half-Heusler AuMgSn by PBE → V/N 23.0 Å³/atom; vs observed: volume = 21.95 Å³/atom (diffraction)
magnesium selenide (F-43m, no. 216), constrained to the MgS lattice by HSE06@PBE → computed energy gap 4.15 eV; vs observed: unstrained MgSe (zinc blende, F-43m): band gap = 4.05 eV (300 K)
Ga2P3Tl (I-4m2, no. 119) by PBE → cell length a 4.012 Å, length of lattice vector c 17.25 Å, volumetric mass density 5.222 g/cc, avg. NN distance r_NN 2.436 Å
TaAs2 (I4/mmm) by MACE-MPA-0 (machine-learned potential) → VRH shear modulus G 97.15 GPa, E_VRH 241.1 GPa, stiffness matrix element C11 332.8 GPa, stiffness matrix element C12 160.9 GPa, stiffness matrix element C13 87.01 GPa, stiffness matrix element C33 171.9 GPa